First-principles data

formula; space group; system; method; result; measured
cubic SrF2; Fm-3m; +4.5% shear strain between [001] and [110]; r²SCAN; calculated minimum direct energy gap 7.658 eV; -
Li2PbGeS3Se; Cm; -; PET-MAD-S 1.6 (machine-learned potential); formation energy -0.95 eV per atom; -
tetragonal LiPtTi4; P4/mmm, No. 123; -2.4% biaxial strain in the (110) plane; r²SCAN; softest optical mode frequency at q = 0 (negative if unstable) 112.1 cm-1; -
rhombohedral lutetium sesquiselenide; R-3c, No. 167; -; GGA-PBEsol; "softest optical mode frequency at q = 0 (negative if unstable) 51.18 cm-1; average ε_∞ 7.767; zero-frequency electronic refractive index (directional average) 2.787; n_e − n_o 0.010"; -
orthorhombic NiPdB2; Pmn21, No. 31; -; PET-OMat-S (machine-learned potential); volume per atom 9.3 Å³/atom; -
hexagonal Zn3PtSc3Si2; P-62m, No. 189; -; r2SCAN+SOC; formation energy -0.82 eV per atom; -
InBiTa2O8; P-1; -1.6% biaxial strain in the (001) plane; GGA-PBEsol; volume per atom 12.4 Å³/atom; -
hexagonal zinc monosulfide; P63mc, No. 186; at 2.5 GPa; GGA-PBEsol; "softest optical mode frequency at q = 0 (negative if unstable) 19.68 cm-1; average ε_∞ 6.083; zero-frequency electronic refractive index (directional average) 2.466; n_e − n_o 0.003"; "ZnS (phase not stated) at ambient pressure: refractive index = 2.26 (below the gap); ZnS (wurtzite, P63mc) at ambient pressure: size of the birefringence = 0.004 (single crystal, at 1400 nm); ZnS (zincblende, F-43m) at ambient pressure: electronic permittivity = 5.07"
orthorhombic AlIrRuTa; Pmmm, No. 47; -; GGA-PBEsol; "unit-cell parameter a 3.363 angstrom; b lattice parameter 4.131 angstrom; c 4.216 angstrom; density 14.21 g/cm^3; average nearest-neighbor distance 2.663 angstrom"; -
tetragonal tantalum diantimonide; I4/mmm, No. 139; -; HSE; calculated VBM–CBM gap 0.00 eV; TaSb2 (C2/m): band gap = 0 eV (a metal, no gap)
orthorhombic Ga2B3P5; Imm2, No. 44; -; r²SCAN; formation energy -0.33 eV per atom; -
monoclinic HfCd2O4; C2/m, No. 12; -; DFT-LDA; volume per atom 12.9 Å³/atom; -